DFT results

Q: What does hybrid DFT (HSE06) give for monoclinic Cu4ZnAl [C2/m]?
A: The lowest Γ-point phonon frequency excluding acoustic modes (imaginary reported as negative) is 112.0 cm-1.

Task: estimate the HSE12 result for ZnGa4P4S [R3m] (+1.5% biaxial strain in the (11-20) plane).
Answer: computed E_g^dir 2.606 eV

Q: What does DFT-LDA give for Cs2SrMnI4Br2 [I4/mmm]?
A: The magnetic moment is 0.50 Bohr magnetons per atom.

Q: What does PET-OMAD-S (machine-learned potential) give for rhombohedral KLi6BiO6 [R-3m]?
A: The average volume per atom is 10.6 Å³/atom.
When KLi6BiO6 (R-3m) is measured, the volume is 10.65 Å³/atom (293 K, diffraction).

Task: estimate the PET-OMAD-S (machine-learned potential) result for monoclinic AgIn2Ga [Cm].
Answer: B_0 55 GPa

Task: estimate the DFT (PBEsol) result for rhombohedral Na2BaSnCl6 [R3].
Answer: C33 20.33 GPa, C44 8.68 GPa, ν_VRH 0.344, polycrystalline longitudinal elastic wave velocity v_l 3.047 km s⁻¹, transverse elastic wave velocity in the polycrystal 1.486 km s⁻¹ and elastic Debye temperature θ_D 162.3 K

Task: estimate the optB88-vdW result for CuIr3 [Cmmm] (-1.2% uniaxial strain along [100]).
Answer: computed bandgap 0.00 eV

Task: estimate the r2SCAN+SOC result for orthorhombic RuIr3 [Pmmm].
Answer: DOS within ~0.2 eV of E_F 0.920 states/eV per atom, mean Fermi velocity ⟨v_F⟩ 5.209 10⁵ m/s and energy per atom referenced to the I4/mmm structure 8.84 meV atom⁻¹

Task: estimate the vdW-DF2 result for cubic In2Ge2S7 [Fd-3m].
Answer: average volume per atom 23.3 Å³/atom

Q: What does r2SCAN-L give for orthorhombic Mo3AlGa2Sb3 [Fmm2] (-2.4% (100) biaxial strain)?
A: The DOS within ~0.2 eV of E_F is 0.113 states/eV per atom.

Q: What does PET-OMAD-S (machine-learned potential) give for tetragonal MgSnBi2 [I-42d]?
A: The C44 is 16.26 GPa, the ν_VRH is 0.336, the polycrystalline longitudinal elastic wave velocity v_l is 2.844 km s⁻¹, the transverse elastic wave velocity in the polycrystal is 1.415 km s⁻¹ and the elastic Debye temperature θ_D is 141.4 K.

Task: estimate the SevenNet-0 (machine-learned potential) result for Ta3W2Ru [P4/mmm].
Answer: E_f -0.26 eV atom⁻¹

Task: estimate the DFT-LDA result for orthorhombic CaZn2SiGe [Cmcm].
Answer: average volume per atom 17.6 Å³/atom

Q: What does DFT-LDA give for cubic Co3PtN [Pm-3m]?
A: The magnetic moment is 1.02 Bohr magnetons per atom.

Q: What does hybrid DFT (HSE06) give for VMo2CrO6 [R3] (at 4 GPa)?
A: The average volume per atom is 9.5 Å³/atom.

Q: What does SevenNet-0 (machine-learned potential) give for hexagonal KLiTe [P-6m2]?
A: The C44 is 7.64 GPa, the ν_VRH is 0.265, the polycrystalline longitudinal elastic wave velocity v_l is 3.412 km s⁻¹, the transverse elastic wave velocity in the polycrystal is 1.928 km s⁻¹ and the elastic Debye temperature θ_D is 202.1 K.

Task: estimate the r2SCANh result for cubic Na3SeH [Pm-3m].
Answer: computed E_g^dir 4.334 eV

Q: What does DFT (r2SCAN) give for tetragonal NbN [I4_1md] (+2.4% equibiaxial strain in (001), other strain components zero)?
A: The computed E_g^dir is 0.694 eV.

Q: What does hybrid DFT (HSE06) give for KSc2FeO6 [R-3] (on the lattice of KLa2FeO6)?
A: The computed bandgap is 1.71 eV.

Q: What does DFT (r2SCAN) give for Rb2AuBr [R3m]?
A: The average volume per atom is 41.8 Å³/atom.

Q: What does DFT-LDA give for cubic Sr2HfAlO6 [Fm-3m]?
A: The E_f is -3.42 eV atom⁻¹.

Task: estimate the DFT (PBEsol) result for BaTiF6 [R-3m] (+1.2% uniaxial strain along [11-20]).
Answer: average ε_∞ 2.685 and static refractive index n(0) averaged over directions 1.639

Task: estimate the DFT-LDA result for InGeSbTe3 [P3m1] (on the lattice of InGeGaTe3).
Answer: computed bandgap 0.00 eV

Task: estimate the DFT (PBEsol) result for NaClF2 [P63/mmc].
Answer: E_f -1.66 eV atom⁻¹